Calculated properties

Within r2SCAN meta-GGA, ReCoOsIr7 in P4/nmm is found to have an atomic volume of 14.0 Å3/atom.
Within DFT (PBE), Cs2NaScAs2 in #72 is found to have an atomic volume of 34.4 Å3/atom.
GaTaF6 in #148 was studied in r2SCAN meta-GGA, where its atomic volume equals 17.7 Å3/atom.
KCuF4 in #57 was studied in r²SCAN+rVV10, where its atomic volume equals 13.2 Å3/atom.
La3Ni2O6 in #139 was studied in r2SCAN meta-GGA, where its atomic volume equals 13.8 Å3/atom. In experiments on it, the volume is 13.83 Å³/atom (298 K, diffraction).
Within r²SCAN+rVV10, SrPb4Te5 in I4/mmm is found to have an atomic volume of 34.8 Å3/atom.
RbNb3O2N4 in Immm was studied in r²SCAN+rVV10, where its atomic volume equals 15.2 Å3/atom.
Within r2SCAN meta-GGA, Cu5BSe4 in #121 is found to have an atomic volume of 16.5 Å3/atom.
Within r2SCAN meta-GGA, ScTi4Al8 in #12 is found to have an atomic volume of 16.6 Å3/atom.
Within HSE06 hybrid DFT, CuBe2AlSe4 in #7 is found to have an atomic volume of 19.4 Å3/atom.
Within r2SCAN meta-GGA, V3Sb2 in #12 (NM calculation) is found to have an atomic volume of 17.6 Å3/atom.
Within DFT (PBE), Li5Hf2B2 in #187 is found to have an atomic volume of 17.5 Å3/atom.
Zr3RhIr2Al3 in P-62m was studied in r2SCAN meta-GGA, where its atomic volume equals 17.3 Å3/atom.
Cs2AgCuCl6 in #225 was studied in r²SCAN+rVV10, where its atomic volume equals 24.9 Å3/atom.
Within r2SCAN meta-GGA, PtS-type PtO is found to have an atomic volume of 12.9 Å3/atom. Experiment gives it a volume of 12.34 Å³/atom (diffraction).
LiBe2BO4 in #7 was studied in r2SCAN meta-GGA, where its atomic volume equals 7.0 Å3/atom.
Within r²SCAN+rVV10, MnVF4 in #65 is found to have an atomic volume of 12.5 Å3/atom.
RbTiCl4 in #36 was studied in r²SCAN+U+rVV10, where its atomic volume equals 26.7 Å3/atom.
Within r²SCAN+rVV10, Li2CdGeS4 in #31 is found to have an atomic volume of 21.0 Å3/atom. As measured, it has a volume of 21.10 Å³/atom (296 K, diffraction).
Within r²SCAN+rVV10, LiMnGeF7 in #143 is found to have an atomic volume of 11.1 Å3/atom.
CsAgCl2 in #63 was studied in r2SCAN meta-GGA, where its atomic volume equals 30.1 Å3/atom. Measurements on it find a volume of 29.84 Å³/atom (diffraction).
Within r²SCAN+rVV10, K2CoO3 in Cm is found to have an atomic volume of 17.5 Å3/atom.
Within r2SCAN meta-GGA, HfCuGe2 in #129 is found to have an atomic volume of 16.1 Å3/atom.
Within DFT (PBE), La2CeO4Te in #123 is found to have an atomic volume of 19.0 Å3/atom.